Simulation summary

Co (space group Fm-3m), (110) surface, 5.0 Å film
functional: DFT-PBE
magnetic moment per atom: 1.74 Bohr magnetons per atom

HfReS2Se2 (space group P-6m2), As replacing S (AsS), 1 in every 8 substituted
functional: PBE+D3(BJ)
electronic density of states near the Fermi level (within about 0.4 eV): 0.411 states/eV per atom

TiO2, (001)-cut slab, ~9 Å thick
functional: RPBE
computed electronic band gap: 2.56 eV

SbBr3 (space group C2/m), ultrathin sheet, number of layers: 1
functional: HSE06@PBE
computed Eg (direct): 3.409 eV

Ge5STe4(010) (space group Cm), 4.1 Å slab
functional: DFT (LDA)
surface formation energy: 0.37 J m⁻²

Fe2Ni (space group P-3m1)
functional: DFT-PBEsol
electronic density of states near the Fermi level (within about 0.2 eV): 1.224 states/eV per atom
Fermi velocity averaged over the Fermi surface: 2.600 10⁵ m/s
near-EF spin polarization: -63.60 %
maximum local spin moment: 2.511 μB

In2Sb2TeSe5, ultrathin sheet
functional: PET-OMat-S+D3(BJ) (machine-learned potential)
mixing energy relative to isostructural InSbTe3 and InSbSe3 sheets: 17.32 meV per atom

Al5P2As3(11-20) (space group R3m), 6.0 Å slab
functional: SevenNet-0 (machine-learned potential)
surface formation energy: 0.68 J m⁻²

anatase HfO2
functional: DFT-PBEsol
computed Eg (direct): 4.644 eV
lab value: HfO2 (monoclinic, P21/c): smallest direct gap 5.61 eV (powder, 300 K, diffuse reflectance)

Hf2ZrGeSi2N8 (space group C2)
functional: DFT-PBEsol
crystal density: 6.841 g/cc
average distance from each atom to its closest neighbor: 1.815 Å
length of lattice vector a: 9.371 Å
b-axis lattice constant: 7.425 Å
c lattice constant: 6.611 Å
β (conventional cell): 133.4 °

Fe (space group Fm-3m)
functional: SevenNet-l3i5 (machine-learned potential)
mean atomic volume: 10.7 A^3/atom
lab value: volume 11.58 Å³/atom (diffraction)

GeSe2, Zr replacing Ge (ZrGe) in a sheet, 1 in every 12 substituted
functional: DFT-PBEsol
substitutional energy: -2.92 eV

AgSn2 (space group Fm-3m)
functional: rev-vdW-DF2
electronic density of states near the Fermi level (within about 0.4 eV): 0.482 states/eV per atom

Li2FeCoP2 (space group P-4m2), Cu replacing Li (CuLi), 1 in every 8 substituted
functional: DFT-PBE
length of lattice vector a: 3.663 Å
c lattice constant: 5.762 Å
average bond length at the dopant site (9 nearest neighbors): 2.693 Å
volume change per atom: -1.830 %

In6P5As (space group P3m1)
functional: DFT-PBEsol
computed energy gap between occupied and unoccupied states: 0.109 eV

zinc-blende AlSb(110), 8.7 Å slab
functional: CHGNet 0.3.0+D3(BJ) (machine-learned potential)
surface formation energy: 0.53 J m⁻²